Simulation summary

[HSE06] intermetallic NbCu2Zn3 (110) surface in #123, film 8.0 angstroms in thickness: calculated energy gap = 0.00 eV
[PBEsol] KAt (001) surface in #225, film 14.4 angstroms in thickness: CBM depth below vacuum = 2.35 eV
[r2SCAN+rVV10] ordered MnAsSe2.5S1.5 in #1: calculated density = 4.907 g/cm3, ⟨d_NN⟩ = 2.406 Å, cell parameter a = 6.197 Å, length of lattice vector b = 7.024 Å, c lattice constant = 7.078 Å, average distance between Se and its 3 nearest neighbours = 2.516 Å
[SCAN+rVV10] intermetallic MgScNi4 in #216, neutral antisite Sc on the Ni sublattice, 24-atom supercell: D(E) averaged from about 0.4 eV below to about 0.4 eV above E_F = 0.670 states/eV per atom
[HSE06] Cu3Nb2O8 (copper niobium oxide) in #2 (remark: not the ground state): calculated electronic gap between occupied and empty levels = 2.921 eV, maximum site-projected spin moment = 0.760 μB [expt.: ordered moment 0.69 μB (triclinic, polar helicoidal magnetic phase, powder, for Cu, 1.6 K)]
[PBEsol] AlBN2 (11-20) surface in #160, film 7.1 angstroms in thickness: IP = 4.86 eV
[r2SCAN+rVV10] L12 MnNi3 in #221, Mo-on-Mn substitution, 1 out of 8: D(E) averaged from about 0.4 eV below to about 0.4 eV above E_F = 0.632 states/eV per atom, spin polarization near the Fermi level = -16.59 %, net spin magnetic moment per cell = 39.57 μB, maximum site-projected spin moment = 3.680 μB
[r2SCAN+D3(BJ)-ATM] Ir2B3 (iridium boride) in #194: D(E) averaged from about 0.2 eV below to about 0.2 eV above E_F = 0.214 states/eV per atom
[HSE06] Cs4HgP2 in R-3m, neutral P-on-Hg antisite, 28-atom cell, from the pure elements (remark: doubtful: it includes the strain energy of another functional's geometry): formation energy = 0.43 eV
[r2SCAN+rVV10] PbReF6 in R-3, neutral F interstitial, 32-atom cell: net spin magnetic moment per cell = 11 μB, maximum site-projected spin moment = 1.624 μB
[r²SCAN] La2FeAlO6 (lanthanum iron aluminum oxide) in #148 (remark: not the ground state): maximum site-projected spin moment = 4.043 μB
[PBEsol] ordered MgS0.5Te0.5 (110) surface in #122, film 10.7 angstroms in thickness: IP = 5.85 eV